| Formula | Space group | System | Theory | Remark | Volume [Å³ per atom] | measured |
|---|---|---|---|---|---|---|
| Al3Te2S | I4/mmm | under 3 GPa | r2SCAN+rVV10 | - | 21.4 | - |
| Nb3WO8 | Cmmm | +2% biaxial strain in the (010) plane | GGA-PBEsol | - | 11.9 | - |
| gallium aluminum oxide GaAlO3 | R3m | - | PBE+D3(BJ) | - | 10.4 | - |
| VNbCSi | R3m | -1% biaxial strain parallel to (0001) | GGA-PBE | - | 12.9 | - |
| ordered SnS0.5Te0.5 | P4/mmm | - | SevenNet-l3i5 (machine-learned potential) | - | 28.8 | - |
| ordered W0.5Mo0.5S3 | Amm2 | - | vdW-DF-cx | - | 20.4 | - |
| Ba3In2O5F2 | I4/mmm | - | r²SCAN | - | 16.7 | - |
| manganese nickel fluoride MnNiF4 | Cmmm | -1.6% axial strain in the [100] direction | GGA-PBEsol | - | 11.8 | - |
| InGa3N2As2 | Pm | +1% uniaxial strain along [010] | r²SCAN | - | 18.0 | - |
| zincblende aluminium arsenide | - | - | LDA | - | 22.4 | volume = 22.67 Å³/atom (diffraction) |
| calcium palladium fluoride CaPdF6 | R-3 | - | PET-MAD-S 1.6 (machine-learned potential) | doubtful: it relaxed to a cell whose proportions differ from the given one's by over 8% | 14.0 | volume = 14.18 Å³/atom (diffraction) |
| Ge3Si3N8 | P31c | - | GGA-PBEsol | - | 11.4 | - |
| Ag | Fm-3m | - | revPBE | - | 18.4 | volume = 16.87 Å³/atom (diffraction) |
| Na6CO | P-6m2 | - | GGA-PBE | - | 18.5 | - |
| intermetallic Be2Cr | P63/mmc | - | GGA-PBE | doubtful | 8.8 | - |
| rock-salt HfC | Fm-3m | +0.5% uniaxial strain along [001] | PBE+SOC | - | 12.6 | - |